Calculated properties

We ran TPSS on LiLa2RuO6 (space group P21/c) and found that its hole mass (harmonic mean over directions) is 2.294 m_e and its largest spin moment on one atom is 1.929 μB. Experimentally, it has an ordered moment of 2.2 μB (powder, for Ru, neutron diffraction).
We ran r2SCAN on YSc2N3 (space group Cmcm) and found that its hole mass (harmonic mean over directions) is 0.364 m_e, its shear modulus (Hill average) is 65.30 GPa and its Young's modulus (Hill average) is 172.1 GPa.
We ran r2SCAN+rVV10 on Pb$_{2}$BiNbO$_{6}$ (space group No. 25) (remark: doubtful) and found that its hole mass (harmonic mean over directions) is 1.406 m_e.
When ordered K$_{2}$Te$_{0.75}$Se$_{0.25}$ (space group No. 221) is calculated with PBE (remark: doubtful), the hole mass (harmonic mean over directions) is 7.274 m_e.
We ran AM05 on tetragonal GaInAl₂N₄ (space group P4/mmm, No. 123) (at 4 GPa) (remark: doubtful) and found that its hole mass (harmonic mean over directions) is 0.432 m_e.
When CdPbO$_{2}$ (space group No. 99) is calculated with rev-vdW-DF2, the hole mass (harmonic mean over directions) is 1.071 m_e.
We ran r2SCAN on ordered Hf$_{0.4}$Zr$_{0.6}$O$_{2}$ (space group No. 166) and found that its hole mass (harmonic mean over directions) is 0.728 m_e.
When KYSn$_{2}$O$_{6}$ (space group No. 38) (under 2.5 GPa pressure) is calculated with PBEsol, the hole mass (harmonic mean over directions) is 1.581 m_e.
When HgMnAl$_{4}$Se$_{8}$ (space group No. 216) is calculated with PBEsol (remark: not the ground state), the hole mass (harmonic mean over directions) is 0.461 m_e and the largest spin moment on one atom is 4.188 μB.
We ran LDA on a two-dimensional (2D) nanosheet of ordered In$_{0.5}$Ga$_{0.5}$Te (remark: doubtful) and found that its hole mass (harmonic mean over directions) is 0.234 m_e.
When KAlMo$_{2}$O$_{8}$ (space group No. 164) (biaxially strained by -2.4% in the (0001) plane) is calculated with LDA (remark: doubtful), the hole mass (harmonic mean over directions) is 2.393 m_e.
When Cd3Zn3S5Se (space group P3m1) (+3% uniaxial strain along [11-20]) is calculated with LDA, the hole mass (harmonic mean over directions) is 0.302 m_e, the energy relative to the unstrained cell is 3.914 meV/atom and the uniaxial stress, positive in tension is 1.902 GPa.
We ran PBE+D3 on BiSb3S6 (space group Cm) and found that its hole mass (harmonic mean over directions) is 0.307 m_e.
When Cs$_{2}$MnSnTe$_{4}$ (space group No. 70) is calculated with BLYP, the hole mass (harmonic mean over directions) is 0.348 m_e and the largest spin moment on one atom is 4.563 μB.
When Sr3Hf2SnO9 (space group P4/mmm) is calculated with PBE, the hole mass (harmonic mean over directions) is 1.349 m_e.
We ran r2SCAN on Na4SnS4 (space group P-421c) (+2% uniaxial strain along [110]) and found that its hole mass (harmonic mean over directions) is 1.148 m_e.
We ran PBEsol on InGa2BN4 (space group Cm) (at 20 GPa) and found that its hole mass (harmonic mean over directions) is 0.540 m_e.
When a sheet of InAl2GaSe6 (+2.4% biaxial strain in its plane) is calculated with PBE+D3(BJ), the hole mass (harmonic mean over directions) is 0.570 m_e.
When AlNbO$_{4}$ (space group No. 60) (biaxially strained by +2.4% in the (001) plane) is calculated with LDA, the hole mass (harmonic mean over directions) is 1.430 m_e.
We ran SCAN on Al$_{2}$GaAs$_{3}$ (space group No. 119) (biaxially strained by +2% in the (110) plane) and found that its hole mass (harmonic mean over directions) is 0.190 m_e, its energy relative to the unstrained cell is 6.923 meV/atom and its mean in-plane stress, positive in tension is 2.316 GPa.
We ran PBE on Ba2OS (space group P3m1) (remark: doubtful) and found that its hole mass (harmonic mean over directions) is 2.901 m_e.
When rutile (TiO$_{2}$) is calculated with r2SCAN, the hole mass (harmonic mean over directions) is 2.563 m_e. In the lab, TiO2 (anatase, I41/amd) shows a hole mass of 0.8 m_e.
We ran revPBE+D3(BJ) on Cd5Se4Te (space group I-4m2) and found that its hole mass (harmonic mean over directions) is 0.174 m_e, its shear modulus (Hill average) is 11.83 GPa, its Young's modulus (Hill average) is 32.80 GPa, its elastic constant C11 is 69.76 GPa and its elastic constant C12 is 32.56 GPa.
We ran PBEsol on LaF$_{3}$ (space group No. 62) ([100] axis strained uniaxially by +1%) (remark: doubtful: the result may have an error that comes from the set-up or the analysis) and found that its hole mass (harmonic mean over directions) is 8.391 m_e.